First-principles data

At the BEEF-vdW level, the (010) face of iridium monosilicide (space group P21/c, No. 14) (thickness t = 6.8 Å) shows a work function of 5.03 eV. As measured, IrSi (Pnma) has a work function of 5.08 eV (photoemission in UHV).
At the N12 level, the (010) face of Mg3Au2Zn4 (space group C2/m, No. 12) (thickness t = 6.4 Å) shows a work function of 3.78 eV.
According to DFT (PBEsol), the (11-20) face of Zr3VIn2C2 (space group P3m1, No. 156) (thickness t = 6.5 Å) has a work function of 3.35 eV.
According to HISS, the (110) face of Au5CuBi4 (space group I4, No. 79) (thickness t = 18.2 Å) has a work function of 4.45 eV.
At the DFT (PBEsol) level, the (100) face of AuIn8Bi2 (space group C2/m, No. 12) (thickness t = 8.5 Å) shows a work function of 3.72 eV.
At the WC level, the (100) surface of LaCoSb2 (space group P4/nmm) (6.5 Å film) (remark: doubtful) shows a work function of 3.68 eV.
According to HSE06 hybrid DFT, the (001) face of Pt8Ge (space group I4/mmm, No. 139) (thickness t = 5.9 Å) has a work function of 5.63 eV.
According to mBEEF, the (100) face of Ta4Ru (space group I4/m, No. 87) (thickness t = 10.8 Å) has a work function of 3.83 eV.
At the DFT (PBEsol) level, the (100) face of TaW5 (space group C2/m, No. 12) (thickness t = 4.8 Å) shows a work function of 4.27 eV.
According to DFT (PBEsol), the (100) surface of Co2Pd2Ni3 (space group Imm2) (3.9 Å film) has a work function of 4.64 eV.
At the DFT-LDA level, the (010) surface of U2SbAsSe2 (space group P21/m) (8.0 Å film) shows a work function of 4.27 eV.
According to optB88-vdW, the (100) face of MgTi2Pt2 (space group P4/mbm, No. 127) (thickness t = 7.5 Å) has a work function of 4.35 eV.
At the vdW-DF3-opt1 level, the (100) surface of SrPdCuAsSb (space group P4/nmm) (4.5 Å film) shows a work function of 4.21 eV.
At the v2-sregTM level, the (110) surface of TaIrSi (space group Pnma) (9.7 Å film) shows a work function of 4.53 eV.
According to MS-B86bl, the (100) face of SrCuGa2Al (space group I-4m2, No. 119) (thickness t = 10.5 Å) has a work function of 3.55 eV.
At the DFT (PBEsol) level, the (110) face of Ti2NiAu (space group P4mm, No. 99) (thickness t = 6.7 Å) shows a work function of 4.42 eV.